DFT results

formula; space group; case; theory; remark; result; experimental value
AlPdRh2Si2; P212121, orthorhombic; -; r2SCAN; -; "density 8.16 g/cm³; cohesive energy 5.48 eV/atom; states at Fermi level 0.17 per eV per atom"; -
V2Nb3Ge; P42/mmc, tetragonal; -; r2SCAN; -; computed band gap 0.00 eV; -
Cr6CN3(10-14) surface; R3, rhombohedral; non-spin-polarized; PBEsol; -; surface energy 2.64 J/m²; -
triphosphorus pentanitride; P21/c, monoclinic; -; PBEsol; -; bulk modulus 77 GPa; P3N5 (Imm2): bulk modulus 116 GPa (powder, synchrotron XRD in a diamond anvil cell to 32.6 GPa)
Rh8Mo; P-6m2, hexagonal; -; r2SCAN; -; "density 12.23 g/cm³; cohesive energy 5.57 eV/atom; states at Fermi level 1.186 per eV per atom"; -
Cu2Y; Imma, orthorhombic; -; MS2; -; "density 6.86 g/cm³; states at Fermi level 0.62 per eV per atom"; -
Mo4Mg15O21; P63/mcm, hexagonal; -; r2SCAN+U; -; bulk modulus 151 GPa; -
ordered Cs0.75Rb0.25Au; Pm-3m, cubic; -; HSE06; -; "computed least direct gap 2.11 eV; computed band gap with spin-orbit coupling 2.07 eV"; -
Ru3Ta2; C2/m, monoclinic; -; r2SCAN; -; "shear modulus 122 GPa; Young's modulus 319 GPa"; -
Cu5Co13Y6; Amm2, orthorhombic; -; r2SCAN; -; energy of formation -0.12 eV per atom; -
Mn2WB4; Immm, orthorhombic; -; r2SCAN; -; bulk modulus 274 GPa; -
Al2Co; Pnma, orthorhombic; -; r2SCAN; -; "density 4.88 g/cm³; energy above competing phases 92 meV/atom; cohesive energy 4.31 eV/atom; states at Fermi level 0.39 per eV per atom"; -
Ni2In-type barium hydride; -; -; r2SCAN; -; energy of formation -0.62 eV per atom; BaH2 (Pnma): formation enthalpy -177 kJ/mol, or -0.6115 eV/atom (298 K)
Ru7MnSi8; R3, rhombohedral; -; r2SCAN; -; bulk modulus 217 GPa; -
ZnCu3Te4(11-20) surface; P3m1, trigonal; -; r2SCAN+rVV10; -; work function 5.16 eV; -
Nb2V5; P6/mmm; -; r2SCAN; -; "density 6.98 g/cm³; cohesive energy 5.13 eV/atom; states at Fermi level 0.994 per eV per atom"; -
InCu3O3; P-1, triclinic; -; r2SCAN; -; volume 13.4 Å³ per atom; -
Ge2Se5; C2; -; r2SCAN+rVV10; -; volume 26.9 Å³ per atom; -
La2PtGe2; I41md; no spin; r2SCAN; -; "density 8.32 g/cm³; cohesive energy 5.31 eV/atom; states at Fermi level 0.533 per eV per atom"; -
PdC; P-1; -; r2SCAN+rVV10; the magnetic order is undecided; "largest atomic moment 0.32 μB; magnetisation 0.03 T; size of the spin polarisation at Fermi level 23 %; lead of parallel spins over the best other order 0.0 meV per magnetic atom"; -
Ru3VGe2; P4/nmm, tetragonal; -; r2SCAN; the magnetic order is undecided; net moment 0.00 μB per atom; -
alpha-sodium aluminate; R-3m, rhombohedral; -; r2SCAN; -; energy of formation -2.79 eV per atom; NaAlO2 (Pna21): formation enthalpy -273 kcal/mol (298 K)
V2SiSe5; P-1, triclinic; -; r2SCAN+rVV10; the magnetic order is undecided; "largest atomic moment 2.06 μB; magnetisation 0.25 T; lead of parallel spins over the best other order 0.0 meV per magnetic atom"; -
HfInAuO5; P21, monoclinic; -; r2SCAN+rVV10; -; computed band gap 2.17 eV; -
CuCaLi3S3; R3m, rhombohedral; -; r2SCAN; -; bulk modulus 57 GPa; -
rocksalt strontium oxide; Fm-3m, cubic; -; diffusion Monte Carlo on cohesion (with LDA's fixed nodes); -; cohesive energy by diffusion Monte Carlo 5.23 eV per atom; cohesive energy 5.2 eV per atom (atomization enthalpy at 298 K, from measured heats, thermochemical cycle)
Be8MgP6; P2/m, monoclinic; -; r2SCAN; -; energy of formation -0.40 eV per atom; -
Ta3SiBi2; P-1, triclinic; non-spin-polarized; r2SCAN+rVV10; -; computed band gap 0.00 eV; -
MnO3; Ama2; -; r2SCAN; -; volume 14.3 Å³ per atom; -
Mo5Si6O27; P-1, triclinic; -; HSE06; -; computed least direct gap 2.86 eV; -
IrScBiO6(11-20) surface; R3, rhombohedral; -; r2SCAN; -; surface energy 0.85 J/m²; -
zincblende lithium iodide; F-43m, cubic; -; HSE06; -; computed least direct gap 5.41 eV; LiI (Fm-3m): band gap 6.0 eV